First-principles data

Formula; Symmetry; System; lab value; Functional; Remark; Result
WMoN2; Pmc21; +1.5% biaxial strain in the (100) plane; -; DFT (PBEsol); -; "electronic DOS in a window of about ±0.2 eV centered on the Fermi energy 0.454 states/eV per atom; strain-induced change in total energy 10.77 meV/atom; ⟨σ∥⟩ (tension positive) 11.09 GPa"
ordered PbS0.5Se0.5; Pmm2, orthorhombic; -; -; PET-OMAD-S (machine-learned potential); -; ΔHf -0.53 eV atom⁻¹
fcc Co; -; -; Co (cubic close-packed (fcc), nanocrystalline, Fm-3m): ordered moment = 1.8 μB (film, 21.6 nm, for Co, 300 K, SQUID magnetometry); PW91; -; "electronic DOS in a window of about ±0.2 eV centered on the Fermi energy 1.187 states/eV per atom; Fermi-surface average of vF 3.703 10⁵ m/s; spin polarization near EF -73.98 %; largest local magnetic moment (spin contribution) 1.714 μB"
VMoO5; P4/n, tetragonal; +2.4% shear, axes [001] and [110]; -; DFT (PBEsol); doubtful; "strain-induced change in total energy 0.403 meV/atom; τ 0.390 GPa"
Fe7Mo; P-6m2, hexagonal; under 4 GPa; -; DFT (r2SCAN); -; electronic DOS in a window of about ±0.2 eV centered on the Fermi energy 1.088 states/eV per atom
ordered InSe0.75S0.25; P3m1, trigonal; -; -; r²SCAN+D3(BJ); -; "nearest-neighbor distance averaged over all atoms 2.614 Å; lattice parameter along the a axis 3.984 Å; unit cell dimension c 33.51 Å; mean distance between the indium site and the 4 closest atoms 2.657 Å"
ordered Ba0.5Sr0.5TiO3; P4/mmm, tetragonal; ε_biax = +2.4% in the (100) plane, all other strains zero; -; rigid-ion Morse (force field); -; "strain-induced change in total energy 15.03 meV/atom; ⟨σ∥⟩ (tension positive) 7.544 GPa"
MgCd3O4; P3m1; -; -; r²SCANh; -; calculated min. direct gap 1.260 eV
VMoC2; P4/mmm; -; -; DFT (LDA); without LO-TO splitting; ω_max(Γ) 633 1/cm
MnBi2Te4; -; 2D form; -; DFT (PBEsol); -; lowest zone-center optical phonon frequency (negative if imaginary) 26.33 1/cm
CsBiO3; Pm-3m, cubic; -; -; BLYP; without LO-TO splitting; ω_max(Γ) 275 1/cm
ordered AsSeBr0.25Cl0.25I0.5; -; 2D form, uniaxial strain of +2.25% parallel to the shortest primitive vector; -; TPSS; doubtful: the k-points may have missed a band edge, or a crossing of bands; calculated bandgap energy 1.31 eV